DFT results

Within DFT-LDA, the (11-20) surface of GaAl3PSb3 in R3m (10.6 Å film) is found to have an ionization energy of 5.1 eV.
Experiment gives S2Zr (P-3m1) an ionisation energy of 6.9 eV (single crystal, (001) face, photoemission threshold). Within HSE06+D3, a free-standing 2D crystal of rhombohedral S2Zr in R-3m, no. 166 (thickness of 2 layers) is found to have an ionization energy of 7.1 eV.
A free-standing 2D crystal of rhombohedral CaPS3 in R-3, no. 148 (thickness of 2 layers) was studied in r2SCAN+D4, where its ionization energy equals 7.1 eV.
Within r2SCAN+SOC, monoclinic AuClCsF2(010) surface in C2/m, no. 12 (slab thickness = 9.8 Å) is found to have an ionization energy of 6.1 eV.
Within HSE, a (001) film of BaMgS2 (about 9 Å thick (on the ordered crystal's own axes), with Pb for the outermost Ba) is found to have an ionization energy of 5.8 eV.
Within MS0, monoclinic As2Ga3P(100) surface in C2, no. 5 (slab thickness = 17.8 Å) is found to have an ionization energy of 5.2 eV.
The (001) surface of ZrTaN3 in Pnma (12.0 Å film) was studied in r2SCAN+rVV10+SOC, where its ionization energy equals 5.2 eV.
monoclinic InSbTe4(010) surface in C2/m, no. 12 (slab thickness = 4.3 Å) was studied in HSE (remark: doubtful: this k-mesh is coarse for a metal), where its ionization energy equals 4.5 eV.
Within r²SCAN, monoclinic Ag2CdS3SiTe(010) surface in Cm, no. 8 (slab thickness = 7.9 Å) is found to have an ionization energy of 6.0 eV.
A free-standing 2D crystal of monoclinic GeMgO3 in P2_1/m, no. 11 (thickness of 2 layers) was studied in r2SCAN+rVV10, where its ionization energy equals 8.3 eV.
Within r²SCAN, substitutional Sb on the Te site (SbTe) in a sheet of Mo2SSe2Te (25% Sb substitution) (remark: doubtful) is found to have an ionization energy of 5.5 eV.
A thin film exposing the (100) face of AlInSrTe4 (ca. 12 Å thick, in the ordered crystal's own setting) was studied in DFT-LDA, where its ionization energy equals 5.6 eV.
Within GGA-PBEsol, monoclinic Bi3GaO6(001) surface in P2_1/c, no. 14 (slab thickness = 4.1 Å) (remark: doubtful: the cell's symmetry or starting geometry may have kept it from a lower structure) is found to have an ionization energy of 4.8 eV.
The (010) surface of Hg2Zn3Se4Te in Imm2 (4.2 Å film) was studied in HSE, where its ionization energy equals 5.3 eV.
Substitutional N on the O site (NO) in a sheet of CdI2O2Pb2 (site fraction 1/10) was studied in GGA-PBEsol, where its ionization energy equals 5.5 eV.
Within HSE12, monoclinic Al3As4In2P(010) surface in Cm, no. 8 (slab thickness = 6.1 Å) is found to have an ionization energy of 5.8 eV.
Within HISS, the (100) surface of LaS2 in Pnma (4.0 Å film) is found to have an ionization energy of 7.1 eV.
tetragonal Li2O(001) surface in P4_2/mnm, no. 136 (slab thickness = 9.2 Å) was studied in r2SCAN+D4, where its ionization energy equals 5.1 eV.
Within GGA-PBEsol, the (11-20) surface of SrCuBi in R3m (6.9 Å film) is found to have an ionization energy of 3.3 eV.
Within mBEEF, a free-standing 2D crystal of trigonal Br6Li2Pt in P-31m, no. 162 (thickness of 2 layers) is found to have an ionization energy of 7.6 eV.
Within HISS, a free-standing 2D crystal of monoclinic HfPt2Se8Ti in C2, no. 5 (thickness 1 layer) (remark: doubtful: the result may have an error that comes from the set-up or the analysis) is found to have an ionization energy of 6.1 eV.
The (11-20) surface of Rb3OI in P63/mmc (15.4 Å film) was studied in HSE, where its ionization energy equals 2.5 eV.
rhombohedral HfMgO3(10-11) surface in R-3, no. 148 (slab thickness = 17.5 Å) was studied in DFT-LDA, where its ionization energy equals 6.6 eV.
Within r²SCAN, monoclinic S2SnSr(010) surface in Cm, no. 8 (slab thickness = 11.7 Å) is found to have an ionization energy of 4.0 eV.